We ran PET-OMat-S (machine-learned potential) on BaIn₂Ga₂ in #139 and found that its atomic volume is 26.9 Å3/atom.

We ran HSEsol on MnSb2 in I4/mcm (remark: doubtful) and found that its spin polarization ratio near the Fermi energy is -2.62 %.

We ran HSE06 hybrid DFT on ilmenite CdSnO3 in R-3 (+2.4% biaxial strain in the (10-10) plane) and found that its theoretical E_g^dir is 2.652 eV. When unstrained CdSnO3 (ilmenite, R-3) is measured, the band gap is 3.07 eV.

When NiRu3Cu8 in P-3m1 is calculated with DFT (PBEsol), the K_0 is 212 GPa.

When InGa₂AlP₄ in #115 (+1% (001) biaxial strain) is calculated with TM, the strain energy per atom is 2.887 meV/atom and the mean in-plane normal stress in the tension-positive convention is 1.354 GPa.

When CoGe₂Al₆ in #189 is calculated with r2SCAN meta-GGA, the electrical resistivity at 300 K is 14.6 micro-ohm cm.

When WNbGe₂Si₂ in #8 is calculated with BEEF-vdW (remark: doubtful: it includes the strain energy of another functional's geometry), the formation energy is -0.20 eV atom⁻¹.

When In₂AlGaP₃As in #8 (-1% (010) biaxial strain) is calculated with r2SCAN meta-GGA, the static dielectric constant κ is 11.8.

When chalcopyrite CdGeP₂ (biaxially strained by -3% in the (110) plane, cell otherwise fixed) is calculated with DFT (PBEsol), the lowest zone-center optical phonon frequency (negative if imaginary) is 49.84 cm-1.

We ran DFT (PBEsol) on Na₄Pt₂S₂TeSe in #8 and found that its mass density is 5.579 g/cm³, its average nearest-neighbor distance is 2.600 Å, its a-axis lattice constant is 8.147 Å, its unit-cell edge length b is 8.918 Å, its lattice constant c is 7.270 Å and its ∠(a, c) of the conventional cell is 122.0 degrees.

We ran HLE17 on KCN in Pmmn and found that its theoretical energy gap is 6.38 eV.

We ran r2SCAN meta-GGA on LaYCo in Immm (at 6 GPa) and found that its a-axis lattice constant is 3.517 Å, its unit-cell edge length b is 6.835 Å, its lattice constant c is 11.59 Å, its mass density is 6.835 g/cm³, its average nearest-neighbor distance is 2.606 Å and its minimum first-shell coordination distance d_min of Co is 2.517 Å.

We ran r2SCAN meta-GGA on chalcopyrite ZnSiP₂ in #122 (external pressure of 10 GPa) and found that its theoretical energy gap is 1.34 eV. In the lab, ZnSiP2 (chalcopyrite, I-42d) at ambient pressure shows a band gap of 2.07 eV (298 K, pseudodirect, possibly indirect).

When Sc3FeO in Pm-3m (-1.5% biaxial strain in the (111) plane) is calculated with r²SCAN+rVV10, the atomic volume is 16.0 Å3/atom.

We ran optB88-vdW on TlCdRhCl₆ in #149 (+1% (101̄0) biaxial strain) and found that its atomic volume is 28.8 Å3/atom.

We ran PBEsol+D3 on CuPt-type In₀.₅Al₀.₅P (biaxially strained by -3% in the (0001) plane, cell otherwise fixed) and found that its theoretical E_g^dir is 1.644 eV. When In0.5Al0.5P (alloy, F-43m) is measured, the smallest direct gap is 2.69 eV (film, 5 K).

We ran optB88-vdW on In2Ga2SbAs3 in C2 (remark: doubtful: it includes the strain energy of another functional's geometry) and found that its mixing enthalpy with respect to I4̄2d InGaAs₂ and I4̄2d InGaSb₂ is 12.85 meV/atom.

We ran DFT (PBEsol) on MgZnSi₂O₆ in #23 and found that its mean high-frequency relative permittivity is 2.560 and its static refractive index n(0) averaged over directions is 1.600.

We ran DFT (PBEsol) on InBNP in #26 and found that its theoretical energy gap is 0.00 eV.

When Cs₂Cd₂SSe₂ in #12 is calculated with r2SCAN meta-GGA, the effective mass of electrons is 0.26 m_e.

We ran PET-MAD-S 1.6 (machine-learned potential) on TiZn₂Ge in #123 and found that its formation energy is -0.34 eV atom⁻¹.

When SrPtAs in #194 is calculated with PET-MAD-S 1.6 (machine-learned potential), the formation energy is -1.16 eV atom⁻¹.

We ran rev-vdW-DF2 on Ba₂IrZnN in #123 (uniaxially strained by -2% along [110]) (remark: without LO-TO splitting) and found that its highest optical phonon frequency at Γ is 782 cm-1.

When NaAuS₂ in #12 is calculated with TM, the theoretical E_g^dir is 1.175 eV.

We ran r2SCAN meta-GGA on ScZrSnC in P-6m2 and found that its phonon-limited basal-plane resistivity at 300 K is 16.11 micro-ohm cm, its phonon contribution to the c-axis resistivity at 300 K is 89.54 micro-ohm cm, its electron-phonon coupling constant λ is 0.295 and its electron mean free path λ (300 K) is 9.224 nm.

When cubic BaZrO₃ is calculated with r2SCAN meta-GGA, the mean high-frequency relative permittivity is 4.483, the static refractive index n(0) averaged over directions is 2.117 and the birefringence (n_e − n_o) is 0.000. As measured, it has an electronic permittivity of 4.

We ran r²SCAN+D3(BJ) on ordered In₀.₅Ga₀.₅S in #160 and found that its lowest zone-center optical phonon frequency (negative if imaginary) is 21.56 cm-1.

When Ca4Fe in Pm-3m is calculated with HSE06 hybrid DFT, the DOS within ~0.2 eV of E_F is 0.588 states/eV per atom, the spin polarization ratio near the Fermi energy is -5.43 % and the highest spin magnetic moment among all atomic sites is 3.033 μB.

We ran DFT-LDA on Cd4SnS5 in Imm2 (remark: doubtful: it includes the strain energy of another functional's geometry) and found that its formation energy is -0.54 eV atom⁻¹.

We ran r2SCAN meta-GGA on Pt3Au6ZnHg2 in Cmm2 and found that its mass density is 17.96 g/cm³, its average nearest-neighbor distance is 2.774 Å, its a-axis lattice constant is 4.098 Å, its unit-cell edge length b is 12.39 Å, its lattice constant c is 8.136 Å and its mean bond length at the Zn site for 12-fold coordination is 2.893 Å.

When LuCoH₆ in #166 (+2.25% (0001) biaxial strain) is calculated with mTASK, the theoretical E_g^dir is 2.958 eV.

When MnZnGe in I4/mmm is calculated with r2SCAN meta-GGA, the mass density is 7.252 g/cm³, the average nearest-neighbor distance is 2.529 Å and the mean bond length at the Zn site for 9-fold coordination is 2.668 Å.